First-principles data

Ca₂ZrSnO₆ (P4/mmm) by DFT (PBEsol) => computed smallest direct gap 3.092 eV
GeSi₃ (P3m1), (101̄0) biaxial strain, ε∥ = +2%, ε⊥ = 0 by PW91 => computed smallest direct gap 0.624 eV
GaAl₂B₂As₅ (Imm2), -3% [100] uniaxial strain by hybrid DFT (HSE06) => computed smallest direct gap 1.035 eV
SnPtS₃Se (P3m1), -1.6% equibiaxial strain in (0001) by GW (G₀W₀@PBE) => computed smallest direct gap 1.981 eV
PbCaSb₄O₁₂ (P3̄1m) by DFT (PBEsol) => computed smallest direct gap 2.744 eV
MgSiN₂ (R3m) by HSEsol => computed smallest direct gap 2.811 eV; vs experimental value: MgSiN2 (Pna21): smallest direct gap 6.35 eV (film, optical transmittance)
GaSc₃O₆ (R3), -0.5% equibiaxial strain in (0001) by hybrid DFT (HSE06) => computed smallest direct gap 6.307 eV
CdPb5S6 (Cmm2) by GLLB-SC => computed smallest direct gap 1.321 eV
YGaAl2N4 (P3m1) by HSE06@PBE => computed smallest direct gap 3.239 eV
CdZn₅S₆ (P3m1) by PBE0@PBE => computed smallest direct gap 3.488 eV
SOD-MgO, -2% equibiaxial strain in (001) by PBE0 => computed smallest direct gap 5.101 eV; vs experimental value: unstrained MgO (rock-salt, Fm-3m): band gap 7.8 eV (approximate)
PbHfO₃ (Pm3̄m), cell parameters taken from PbTiO₃ by DFT (PBE) => computed smallest direct gap 2.452 eV; vs experimental value: unstrained PbHfO3 (perovskite, Pbam): band gap 3.4 eV (optical measurement)
La2ScAlO6 (I4/m), +1% biaxial strain in the (001) plane by DFT (PBEsol) => computed smallest direct gap 3.561 eV
Tl₂SnCl₆ (Fm3̄m), -1.2% equibiaxial strain in (001) by DFT (PBEsol) => computed smallest direct gap 2.192 eV
cubic double perovskite Sr₂AlSbO₆, under 5 GPa by HSE06@PBE => computed smallest direct gap 3.958 eV
CuAu-ordered AlGaAs₂, (110) biaxial strain, ε∥ = +3%, ε⊥ = 0 by hybrid DFT (HSE06) => computed smallest direct gap 1.171 eV
KLiH₂O₂ (Amm2), under 6 GPa by HSE06@PBE => computed smallest direct gap 5.282 eV
Al₄PSb₃ (Pmm2) by DFT (PBEsol) => computed smallest direct gap 0.576 eV
paraelectric LiNbO3 (R-3c) by HSE06@PBE => computed smallest direct gap 4.607 eV; vs experimental value: LiNbO3 (R3c): smallest direct gap 3.8 eV (single crystal, optical absorption)
ZrSnS₄, two-dimensional crystal by HSE06@PBE => computed smallest direct gap 1.775 eV
MgZnO2 (P3m1), -0.5% uniaxial strain along [1-100] by DFT (PBE) => computed smallest direct gap 1.707 eV; vs experimental value: MgZnO2 (alloy, P63mc): band gap 4.5 eV (film)
ZrTiSnSe₆, two-dimensional crystal, biaxial in-plane strain ε = +1.2% by hybrid DFT (HSE06) => computed smallest direct gap 1.385 eV
CaReH₉ (P6₃/mmc) by DFT (r2SCAN) => computed smallest direct gap 3.724 eV
AgAl₅Se₈ (F4̄3m) by HSE06@PBE => computed smallest direct gap 1.351 eV